DFT results

## double perovskite TaInSr2O6
HSE06 hybrid DFT results
computed minimum direct energy gap: 6.01 eV
computed Eg (with SOC): 5.84 eV
observed: band gap = 3.84 eV (powder, diffuse reflectance)